r²SCAN gives cubic BiLa3Se3 in P2_13 a K_0 of 57 GPa.

r²SCAN gives trigonal CuMo2O8Rb in P-3 a K_0 of 19 GPa.

r²SCAN predicts that tetragonal Ac2PbPd2 in P4/mbm has a K_0 of 67 GPa.

r²SCAN gives trigonal Cu2Pt7 in P-31m a K_0 of 249 GPa.

r²SCAN+rVV10 predicts that monoclinic NdP2S7Tl in P2_1/c has a K_0 of 30 GPa.

r²SCAN gives monoclinic Hf5N2 in C2/c a K_0 of 174 GPa.

r²SCAN+rVV10 predicts that tetragonal BaN5ReW3 in P4mm has a K_0 of 204 GPa.

r²SCAN gives tetragonal BaMg2Si2 in I4/mmm a K_0 of 53 GPa.

r²SCAN predicts that monoclinic AlCo3Nb20Pt6 in Pm has a K_0 of 209 GPa.

r²SCAN+rVV10 predicts that monoclinic La4Pd2Te8Th in Pm has a K_0 of 53 GPa.

r²SCAN+rVV10 gives trigonal CuLiRu2 in P-3m1 a K_0 of 128 GPa.

r²SCAN predicts that monoclinic As3Ni5 in C2/c has a K_0 of 145 GPa.

r²SCAN predicts that Ti25N26 in R-3m has a K_0 of 294 GPa.

Experimentally, CuCr2O4 (I41/amd) has a bulk modulus of 152 GPa (powder, 300 K, diamond-cell X-ray diffraction in helium). r²SCAN+U predicts that tetragonal copper chromite in I4_1/amd has a K_0 of 188 GPa.

r²SCAN+rVV10 predicts that monoclinic Au3GePt2Te12 in P2/m has a K_0 of 36 GPa.

r²SCAN gives Hf2Zr2C3 in C2/m a K_0 of 185 GPa.

r²SCAN gives trigonal N6RbTi5 in P-3m1 a K_0 of 208 GPa.

Experimentally, MgO (phase not stated) has a bulk modulus of 163.9 GPa (single crystal, 173 K, from single-crystal elastic constants). r²SCAN predicts that hexagonal magnesium oxide in P6_3/mmc has a K_0 of 165 GPa.

r²SCAN predicts that rhombohedral MgO6Sr3Zr in R-3c has a K_0 of 100 GPa.

r²SCAN gives hexagonal BaC12O6Ti15 in P6_3/mcm a K_0 of 173 GPa.

GGA-PBEsol gives rhombohedral Hf4KN5 in R-3m a K_0 of 178 GPa.

GGA-PBEsol gives tetragonal BaCuGeN in P4/nmm a K_0 of 80 GPa.

r²SCAN predicts that SrCe2O4 in Fd-3m has a K_0 of 97 GPa.

r²SCAN gives orthorhombic H2O2Zn2 in Cmc2_1 a K_0 of 32 GPa.